CsCoBr3 [Pm-3m]
functional: PBEsol
remark: not the ground state
enthalpy of formation: -0.94 eV per atom

Y8GaSb3Te4 [R-3m]
functional: GAM
remark: doubtful: it includes the strain energy of another functional's geometry
enthalpy of formation: -0.67 eV per atom

La2CCl2 [P-3m1]
functional: PET-OMat-S+D3(BJ) (machine-learned potential)
enthalpy of formation: -1.56 eV per atom

KCuF6 [R-3]
functional: r2SCAN+D3(BJ)
remark: doubtful: it includes the strain energy of another functional's geometry
enthalpy of formation: -1.55 eV per atom

Ag4AlGa3S8 [C2]
functional: SevenNet-l3i5 (machine-learned potential)
enthalpy of formation: -0.58 eV per atom

CaLa2Nb2O9 [I4/mmm]
functional: MACE-MPA-0 (machine-learned potential)
enthalpy of formation: -3.15 eV per atom

Sr2P2O5 [Immm]
functional: PBEsol
enthalpy of formation: -2.01 eV per atom

Hf3Zr3RuSb2 [P-62m]
functional: TPSS
remark: doubtful: it includes the strain energy of another functional's geometry
enthalpy of formation: -0.60 eV per atom

Au2Cu3NiSn2 [Amm2]
functional: MS-PBEl
remark: doubtful: it includes the strain energy of another functional's geometry
enthalpy of formation: -0.04 eV per atom

GaTaO4 [C2/m]
functional: r2SCAN
enthalpy of formation: -2.70 eV per atom

SrZn5P4 [P-3m1]
functional: optB86b-vdW
remark: doubtful: it includes the strain energy of another functional's geometry
enthalpy of formation: -0.38 eV per atom

TiPdAl [P6_3/mmc]
functional: RPA@r2SCAN
remark: doubtful: it includes the strain energy of another functional's geometry
enthalpy of formation: -0.68 eV per atom

Hf3Co2Li3 [P-62m]
functional: SevenNet-0 (machine-learned potential)
remark: doubtful: it relaxed to a cell whose proportions differ from the given one's by over 8%
enthalpy of formation: -0.05 eV per atom

PtFeP2 [P21/m]
functional: PET-OMat-S (machine-learned potential)
enthalpy of formation: -0.44 eV per atom

BaTiSb2 [Cmcm]
functional: r2SCAN
enthalpy of formation: -0.80 eV per atom

HfTiSn2Se2Te6 [P1]
functional: r2SCAN+D3(BJ)-ATM
remark: doubtful: it includes the strain energy of another functional's geometry
enthalpy of formation: -0.58 eV per atom

WMnFeGa [P4_222]
functional: MACE-MPA-0 (machine-learned potential)
enthalpy of formation: -0.05 eV per atom

VFeCoNi [Pmmm]
functional: LDA
enthalpy of formation: -0.25 eV per atom

V5Se2 [I4/mmm]
functional: optB88-vdW
remark: doubtful: it includes the strain energy of another functional's geometry
enthalpy of formation: -0.36 eV per atom

Zr2PtRu3Si4 [P-4m2]
functional: SCAN
remark: doubtful: it includes the strain energy of another functional's geometry
enthalpy of formation: -0.87 eV per atom

BaAu4Sb2 [R-3m]
functional: HSE06
remark: doubtful: it includes the strain energy of another functional's geometry
enthalpy of formation: -0.41 eV per atom

Ti2Fe2Rh2InAl [P-4m2]
functional: PET-OMat-S (machine-learned potential)
enthalpy of formation: -0.56 eV per atom

Mo4IrRhCu2 [P4/mmm]
functional: mBEEF
enthalpy of formation: 0.07 eV per atom

KRb3I4 [Cmmm]
functional: r2SCAN
enthalpy of formation: -1.84 eV per atom

CuCrTe2 [R-3m]
functional: PBEsol
enthalpy of formation: 0.10 eV per atom

ScPd2Ga4 [R-3m]
functional: HSE06
enthalpy of formation: -0.72 eV per atom

VPt3 [Pmmn]
functional: r2SCAN
enthalpy of formation: -0.49 eV per atom
experiment: VPt3 (I4/mmm): formation enthalpy = -110 kJ/mol (direct synthesis calorimetry at 1473 K)

C5H4N2O3Se2 [P-1]
functional: rVV10
enthalpy of formation: -0.37 eV per atom

TiRu5CoAl5 [I-4m2]
functional: OFR2
remark: doubtful: it includes the strain energy of another functional's geometry
enthalpy of formation: -0.68 eV per atom

TaNbO5 [Immm]
functional: r2SCAN
enthalpy of formation: -3.01 eV per atom

Pt7Ni4 [P-1]
functional: vdW-DF-cx
remark: doubtful: it includes the strain energy of another functional's geometry
enthalpy of formation: -0.04 eV per atom

Mg5Zn3S8 [Pm]
functional: PET-OMAD-S (machine-learned potential)
enthalpy of formation: -1.19 eV per atom